DFT results

Calculations on NbRuS4 (space group P2_1/c, no. 14) (at 5 GPa) with PBE yield an atomic volume of 16.3 Å3/atom.

Calculations on tetragonal barium metatitanate (space group P4mm, no. 99) (+0.75% biaxial strain in the (100) plane) with GW (G0W0@PBE) yield a calculated VBM–CBM gap of 3.33 eV. Experiment gives unstrained BaTiO3 (tetragonal, P4mm) a band gap of 3.26 eV (298 K).

With PBEsol, we obtain for EuMnCoAs2 (space group I-4m2, no. 119) (+2.4% uniaxial strain along [110]) an atomic volume of 16.4 Å3/atom.

Calculations on ordered In0.75Ga0.25Te0.25Se0.75 (space group P3m1, no. 156) (+1.2% biaxial strain in the (0001) plane) with HSE06 (remark: doubtful: the step to a band edge, which was taken from another method's bands, may not hold here) yield a calculated VBM–CBM gap of 0.46 eV.

Calculations on RbC8 (space group P6/mmm) (+3% biaxial strain in the (0001) plane) with PBE+D3(BJ) yield a density of states N(E) averaged over approximately EF ± 0.2 eV of 0.242 states/eV per atom.

With PET-OMat-S (machine-learned potential), we obtain for Ru3Ni (space group Cmc21) (-1% uniaxial strain along [001]) a strain energy Es of 1.496 meV atom⁻¹ and an axial stress under uniaxial loading (tensile positive) of -3.648 GPa.

Calculations on CuAu-type LiBi with r²SCAN+SOC yield an atomic volume of 24.1 Å3/atom.

With HSE06@PBE, we obtain for Cs2CdSe2O6 (space group R-3m, no. 166) (+1.5% biaxial strain in the (10-10) plane, other dimensions held) a calculated VBM–CBM gap of 5.44 eV.

With PBE+D3(BJ), we obtain for ZrPCl (space group P3m1, no. 156) (+0.8% biaxial strain in the (0001) plane) an atomic volume of 23.2 Å3/atom.

With HSEsol, we obtain for CdZn4O5 (space group I-4m2) a calculated VBM–CBM gap of 1.76 eV.

With vdW-DF2, we obtain for Ba3Ti2SnO9 (space group Pmm2, no. 25) an enthalpy of formation of -3.23 eV/atom.

With PBEsol, we obtain for FeNi2 (space group I4/mmm) (+0.8% biaxial strain in the (001) plane) an atomic volume of 10.7 Å3/atom.

Calculations on GaGe (space group F-43m, no. 216) with PBE yield a density of states N(E) averaged over approximately EF ± 0.2 eV of 0.578 states/eV per atom and an avg. Fermi velocity vF of 7.636 10⁵ m/s.

With PBEsol, we obtain for HfSiC2 (space group R3m, no. 160) (remark: doubtful) an effective mass of electrons of 0.45 m₀.

With PBE, we obtain for SnSi7C8 (space group Cm) a hole conductivity effective mass (directional harmonic mean) of 0.684 m₀.

With PET-OMAD-S (machine-learned potential), we obtain for Li3SrGaTe4 (space group P-43m, no. 215) a Voigt–Reuss–Hill shear modulus of 6.11 GPa, a VRH-averaged elastic modulus E of 17.21 GPa, a second-order elastic constant C11 of 46.32 GPa, a second-order elastic constant C12 of 23.16 GPa and a second-order elastic constant C44 of 3.87 GPa.

With MS2, we obtain for Hf3TiCN3 (space group P4mm, no. 99) (+2% biaxial strain in the (110) plane) a density of states N(E) averaged over approximately EF ± 0.2 eV of 0.310 states/eV per atom.

With PBEsol, we obtain for Ag3Pt3Si2 (space group Pmmm, no. 47) (on the lattice of Pd3Pt3Si2) a calculated VBM–CBM gap of 0.00 eV.

Calculations on Hf2CGe (space group Imm2, no. 44) with PBEsol yield a density of states N(E) averaged over approximately EF ± 0.2 eV of 0.680 states/eV per atom and an avg. Fermi velocity vF of 3.441 10⁵ m/s.

Calculations on Cu4OS (space group P-43m, no. 215) with r²SCAN+rVV10 yield an atomic volume of 15.7 Å3/atom.

Calculations on an atomically thin sheet of WS2 (tungsten(IV) sulfide) with revPBE yield a vacuum work function of 5.49 eV.

Calculations on NbSi4C5 (space group Imm2) with PBE yield a density of states N(E) averaged over approximately EF ± 0.2 eV of 0.214 states/eV per atom.

Calculations on BaCuO2 (barium cuprate) (space group Pmma, no. 51) with MACE-MPA-0 (machine-learned potential) yield an enthalpy of formation of -1.68 eV/atom.

With PET-OMat-S (machine-learned potential), we obtain for InGa2Sb3 (space group P3m1, no. 156) a frequency of the lowest Γ-point optical mode (negative values denote imaginary frequencies) of 31.24 cm-1.

With r2SCAN, we obtain for ordered Zr0.25Hf0.75C (space group R-3m, no. 166) an atomic volume of 12.6 Å3/atom.

With PBEsol, we obtain for ordered Sc0.5Al0.25In0.25N (space group Imma, no. 74) (at 6 GPa) a calculated VBM–CBM gap of 0.54 eV.

Calculations on Cd4SnS3Te2 (space group I4mm, no. 107) with MACE-MPA-0 (machine-learned potential) yield an atomic volume of 26.0 Å3/atom.

With Stillinger-Weber (force field), we obtain for an atomically thin sheet of WSSe (-0.5% biaxial strain in its plane) a strain energy Es of 0.717 meV atom⁻¹ and an avg. in-plane σ2D (tension > 0) of -0.783 N/m.

Calculations on ordered In0.5Ga0.25Al0.25Sb (space group Pmm2, no. 25) with PBE yield a frequency of the lowest Γ-point optical mode (negative values denote imaginary frequencies) of 43.50 cm-1.

With revPBE+D3(BJ), we obtain for SnSi2O6 (space group C2) an effective mass of electrons of 0.58 m₀.

Calculations on CrN (chromium(III) nitride) (space group I4/mmm, no. 139) (+2% uniaxial strain along [001]) with revPBE (remark: doubtful) yield a density of states N(E) averaged over approximately EF ± 0.4 eV of 0.526 states/eV per atom.

With MS2, we obtain for cubic calcium titanium trioxide an atomic volume of 11.5 Å3/atom. When CaTiO3 (Pnma) is measured, the volume is 11.17 Å³/atom (diffraction).